Computed values

Rh3TiB (Pm-3m); r²SCAN; volume 13.2 Å³ per atom
CdSrK2Sb2 (P-4m2); PBEsol (remark: without LO-TO splitting); highest zone-center phonon frequency 167 cm⁻¹
Ti3S4SeTe (P3m1); PBEsol; theoretical band gap 0.00 eV
C4H12Br2CuN20 (P4nc), same cell size and shape as C4H12Cl2CuN20; PBEsol+D3(BJ); net magnetic moment 0.03 μB per atom
AlGaB4 (Immm); AM05; density of states within about 0.2 eV of the Fermi level 0.133 states/eV per atom
Sr (Im-3m), biaxially strained by -0.75% in the (111) plane; optB88-vdW; volume 50.8 Å³ per atom [experiment: unstrained Sr (Fm-3m): volume 56.32 Å³/atom (diffraction)]
AgGaSe2 (Ama2); r²SCAN; volume 25.2 Å³ per atom [experiment: AgGaSe2 (I-42d): volume 24.26 Å³/atom (diffraction)]
InGa5P6 (Pmm2), +2.25% shear strain between [100] and [010]; PET-OMat-S (machine-learned potential); energy relative to the unstrained cell 1.095 meV/atom; shear stress 0.700 GPa